Computed values

WTiO4 in Cmmm by PBE → volume 11.0 Å³ per atom
Sn2Si2GeC3 in R3m by PET-OMAD-S (machine-learned potential) → volume 15.5 Å³ per atom
FeNiC2O6 in R-3 by CHGNet 0.3.0 (machine-learned potential) → volume 9.8 Å³ per atom
wurtzite cadmium(II) telluride by PET-MAD-S 1.6 (machine-learned potential) → volume 35.2 Å³ per atom [experiment: CdTe (F-43m): volume 34.01 Å³/atom (diffraction)]
PdSeS in Pca21 by PBEsol → volume 19.9 Å³ per atom
ordered Hf0.25Ti0.75 in Imm2 by PET-OMat-S (machine-learned potential) → volume 18.7 Å³ per atom
HfCoB in P-62m by SevenNet-0 (machine-learned potential) → volume 11.8 Å³ per atom
thortveitite-type cadmium pyrovanadate by LDA → volume 13.4 Å³ per atom [experiment: Cd2V2O7 (P-1): volume 12.79 Å³/atom (296 K, diffraction)]
HfTi2SnO8 in P3m1 by PBE → volume 27.2 Å³ per atom
Bi4S3Te3 in Cm by PET-MAD-S 1.6+D3(BJ) (machine-learned potential) → volume 30.1 Å³ per atom
ordered Cs0.5K1.5Se3 in Cm by PET-OMAD-S+D3(BJ) (machine-learned potential) → volume 28.5 Å³ per atom
Si4Sn3Ge in Fmm2 by PET-OMat-S (machine-learned potential) → volume 26.1 Å³ per atom
Be3ZnSTeSe2 in Cm by RPBE → volume 20.0 Å³ per atom
CuInTe2 in C2/m by PET-OMAD-S (machine-learned potential) → volume 23.9 Å³ per atom [experiment: CuInTe2 (I-42d): volume 29.33 Å³/atom (diffraction)]
KLaC2O6 in Pmn21 by SevenNet-0 (machine-learned potential) → volume 14.3 Å³ per atom
ordered In0.5Ga0.5As in Cm by MACE-MPA-0 (machine-learned potential) → volume 26.8 Å³ per atom
HfTiS4 in P2/m by rev-vdW-DF2 → volume 20.1 Å³ per atom
Be2YNbSi2 in P-3m1 by PET-OMat-S (machine-learned potential) → volume 15.0 Å³ per atom
Ni3P2Cl2 in C2/m by PET-OMat-S (machine-learned potential) → volume 15.1 Å³ per atom
ordered InSe0.5S0.5 in P63mc by PET-OMat-S+D3(BJ) (machine-learned potential) → volume 27.9 Å³ per atom
In2NAs in R3m by SevenNet-0 (machine-learned potential) → volume 22.2 Å³ per atom
GaAl2H9 in P-3m1 by PET-MAD-S 1.6 (machine-learned potential) → volume 10.0 Å³ per atom
Pd3PtGe4 in Pm by PBEsol → volume 15.9 Å³ per atom
LaRhSi3 in I4mm by SevenNet-0 (machine-learned potential) → volume 18.2 Å³ per atom
BaSrF2Cl2 in Imma by PBE → volume 22.4 Å³ per atom
BiSbSe2Te in R3m by r2SCAN+D3(BJ) → volume 29.8 Å³ per atom
TiNbN2 in P-6m2 by PBE → volume 10.2 Å³ per atom
GaAl5As5P in Pm by GFN1-xTB (tight binding) → volume 21.9 Å³ per atom
Ba2Li2CS in P-6m2 by r2SCAN → volume 21.9 Å³ per atom
HfZrTi2O8 in Cm by PBEsol → volume 12.6 Å³ per atom
L12 Au3Li by PBEsol → volume 15.8 Å³ per atom [experiment: volume 15.68 Å³/atom (diffraction)]
Zr3O in P6322 by MACE-MPA-0 (machine-learned potential) → volume 18.3 Å³ per atom [experiment: Zr3O (R-3c): volume 17.83 Å³/atom (diffraction)]